DFT results

the RPA on formation and cohesion (on r²SCAN's orbitals) gives monoclinic Y4Ni3C5 (C2/m) a formation energy by the RPA of -0.41 eV per atom and a cohesive energy by the RPA of 5.86 eV per atom.
DFT (r2SCAN) gives an orthorhombic Sc2Ni3Ga5(0 2 1) slab (Cmc2_1) (no spin) a surface energy of 1.51 J/m².
DFT (r2SCAN) gives a monoclinic TiNb2C3(1 3 1) slab (C2/m) a work function of 3.62 eV.
G0W0 from HSE06 predicts that orthorhombic MnV2O5 (Cmcm) (start: HSE06) has a band gap by G0W0 from HSE06 of 4.25 eV, a least direct gap within one spin by G0W0 from HSE06 of 4.25 eV, a splitting of the conduction edge between the spins by G0W0 from HSE06 of 0.00 eV and a splitting of the valence edge between the spins by G0W0 from HSE06 of 0.00 eV.
DFT (r2SCAN) predicts that orthorhombic MgCoGa (Cmcm) has a bulk modulus of 103 GPa.
r²SCAN+U with independent particles and HSE06's gap, at 589 nm gives orthorhombic HfV2O6 (Pbcn) (gap: HSE06, wavelength: 589, thickness: 500) a refractive index at 589 nm, if that lies below the direct gap of 2.61 and a birefringence at 589 nm, if that lies below the direct gap of 0.326.
r²SCAN+DMFT at 600 K gives orthorhombic Ca2VO3 (Immm) (double counting: following, bands: r2scan, kelvin: 600) a share of one kind of magnetic ion in the states at the poorer edge of the gap by DMFT of 0.00 %.
DFT (r2SCAN) gives orthorhombic Sc2SbO (Pmmn) a magnetic moment of 0.00 μB per atom.
DFT (r2SCAN) predicts that a rhombohedral Nb3O(20-25) slab (R-3c) has a work function of 3.67 eV.
hybrid DFT (HSE06) predicts that hexagonal Ba3SbBO3 (P6_3/mmc) has a calculated least direct gap of 2.44 eV.
r²SCAN+U predicts that ilmenite-type cobalt(II) titanate has a largest atomic moment of 2.59 μB, a magnetisation of 0.00 T and a lead of parallel spins over the best other order of -3 meV per magnetic atom. Measurements on it find an ordered moment of 3.08 μB (ilmenite, for Co, 1.5 K, neutron powder diffraction).
r²SCAN with spin-orbit coupling gives orthorhombic HgGeTe (Pnma) a band gap by r2SCAN with spin-orbit coupling of 0.07 eV.
DFT (r2SCAN) gives FeB2 (Pnma) (temperature: 900, doping: 20) a complexity factor with 10²⁰ holes per cm³ at 900 K of 1.8, a peak power factor with holes at 900 K for 10 fs of 55.0 μW/(cm K²), a peak power factor with holes at 900 K for 10 fs along the best axis of 69.2 μW/(cm K²), a ratio of the best axis's peak power factor with holes at 900 K to the worst axis's at that doping of 2.2 and a two-signed Seebeck coefficient at 900 K of 0.0 μV/K.
DFT (r2SCAN) gives tetragonal Mn3GeN (I4/mcm) a volume of 12.5 Å³ per atom.
r²SCAN+DMFT at 600 K with U = 4.4 eV, paramagnetic gives cubic MgMo2O4 (Fd-3m) (u: 4.4, double counting: following, bands: r2scan, kelvin: 600) a paramagnet's largest lasting local moment along one axis by DMFT of 2.57 μB and a largest instantaneous local moment along one axis by DMFT of 2.78 μB.
G0W0 with the Bethe-Salpeter equation (from r²SCAN) predicts that orthorhombic Li2PdP2O7 (Imma) has a calculated optical gap by G0W0 and the Bethe-Salpeter equation of 1.91 eV, an energy of the lowest direct exciton by G0W0 and the Bethe-Salpeter equation of 1.93 eV and a calculated binding energy of the exciton that the optical gap counts of 2.11 eV.
DFT (r2SCAN) gives HT-TbTiGe a density of 7.28 g/cm³, an energy above competing phases of -52 meV/atom and a states at Fermi level of 0.45 per eV per atom.
DFT (r2SCAN) predicts that orthorhombic Dy3Ni2Ga3 (Cmcm) has a density of 8.81 g/cm³, an energy above competing phases of 24 meV/atom and a states at Fermi level of 0.75 per eV per atom.
DFT (r2SCAN) predicts that orthorhombic BiInSeS2 (Pnma) has a volume of 26.2 Å³ per atom.
DFT (r2SCAN) predicts that orthorhombic indium monosulfide (InS) (Pnnm) has a magnetic moment of 0.00 μB per atom.
an optimally tuned hybrid with spin-orbit coupling predicts that Ba2ZnSi2O7 (C2/c) has a calculated band gap of 7.44 eV.
DFT (r2SCAN) gives rock-salt BaTe (Fm-3m) a density of 4.99 g/cm³, an energy above competing phases of -312 meV/atom and a cohesive energy of 4.27 eV/atom. In the lab, it shows a density of 5.13 g/cm³ (298 K) and a cohesive energy of 707 kJ/mol (heats of formation).
DFT (r2SCAN) predicts that FeB-type lanthanum monosilicide (no spin) has a volume of 25.9 Å³ per atom. Experiment gives LaSi (Pnma) a volume of 25.16 Å³/atom (diffraction).
DFT (r2SCAN) predicts that tetragonal Zn4SeS3 (I-42m) has a shear modulus of 34 GPa and a Young's modulus of 89 GPa.
DFT (r2SCAN) gives the (120) surface of orthorhombic MgSiN2 (Pna21) a surface energy of 2.30 J/m².
DFT (r2SCAN) predicts that cubic magnesium iron hexahydride (Mg2FeH6) (Fm-3m) has a mean energy to give off all its H2 of 0.96 eV per molecule and a mass that it can give off as H2 of 5.47 %.
DFT (r2SCAN) gives orthorhombic Ca5Ga2N4 (Cmce) a shear modulus of 51 GPa and a Young's modulus of 126 GPa.
UppASD on a fit to orders in HSE06 predicts that triclinic ferrous titanate (FeTiO3) (P-1) has a Néel temperature that the spin dynamics takes of 57 K.
hybrid DFT (HSE06) gives CaAsP2 (P-1) a calculated band gap of 0.36 eV.
DFT (r2SCAN) predicts that K2SnO3 (Pnma) has a bulk modulus of 52 GPa.
diffusion Monte Carlo on cohesion (with LDA's fixed nodes) predicts that orthorhombic SrYScTe4 (Pnma) has a cohesive energy by diffusion Monte Carlo of 4.59 eV per atom.
r²SCAN+U predicts that monoclinic Li4Fe7O12 (C2/m) has a largest atomic moment of 3.94 μB, a magnetisation of 0.00 T and a lead of parallel spins over the best other order of -39 meV per magnetic atom.